{"compound": "SrAl2HfO6", "space_group": "Imm2", "system": "in the BaAl2HfO6 lattice", "method": "PW91", "calculated minimum direct energy gap [eV]": 4.005}
{"compound": "Ge2Sb2Se5", "space_group": "Cm", "method": "HSEsol", "calculated minimum direct energy gap [eV]": 0.387}
{"compound": "HfSi3C4", "space_group": "P3m1", "method": "r2SCAN+SOC", "calculated minimum direct energy gap [eV]": 1.199}
{"compound": "pyrochlore Bi2Sn2O7", "space_group": "Fd-3m", "system": "at 3 GPa", "method": "optB88-vdW", "calculated minimum direct energy gap [eV]": 2.996}
{"compound": "hexagonal gallium(III) phosphide", "experiment": "GaP (P63mc): band gap = 2.19 eV (nanostructure, film, 10 K, photoluminescence excitation)", "method": "GW (G0W0@PBE)", "calculated minimum direct energy gap [eV]": 2.015}
{"compound": "Li2BaMgAsPO8", "space_group": "P3", "method": "DFT-PBE", "calculated minimum direct energy gap [eV]": 4.038}
{"compound": "ZrSiC2", "space_group": "Cm", "system": "uniaxial [001] strain of -3%", "method": "HSE06@PBE", "calculated minimum direct energy gap [eV]": 0.649}
{"compound": "HfZrO4 (HZO)", "space_group": "Pmmn", "system": "(001) biaxial strain, ε = +0.8%", "method": "HSE06@PBE", "calculated minimum direct energy gap [eV]": 6.167}
{"compound": "In3PAsSb", "space_group": "Cm", "method": "r2SCAN+D3(BJ)", "calculated minimum direct energy gap [eV]": 0.165}
{"compound": "MgPbSSe", "space_group": "P3m1", "system": "in the MgCdSSe lattice", "method": "DFT-PBEsol", "calculated minimum direct energy gap [eV]": 1.140}
{"compound": "Li2CaSiO4", "space_group": "I-42m", "system": "at 10 GPa", "method": "GW (G0W0@PBE)", "calculated minimum direct energy gap [eV]": 9.021}
{"compound": "ZnN2H4S", "space_group": "P2_1", "method": "HSE06@PBE", "calculated minimum direct energy gap [eV]": 4.421}
{"compound": "WTe2 (tungsten telluride)", "space_group": "R3m", "method": "PBE0+SOC", "calculated minimum direct energy gap [eV]": 1.600}
{"compound": "YScAlN3", "space_group": "Imm2", "system": "uniaxial [001] strain of +3.6%", "method": "DFT-r2SCAN", "calculated minimum direct energy gap [eV]": 1.390}
{"compound": "Ba2ZrTiO6", "space_group": "P4/mmm", "method": "PBE0", "calculated minimum direct energy gap [eV]": 4.512}
{"compound": "PbO", "system": "sheet, +1% uniaxial strain along a shortest lattice vector", "method": "PBE0@PBE", "calculated minimum direct energy gap [eV]": 4.655}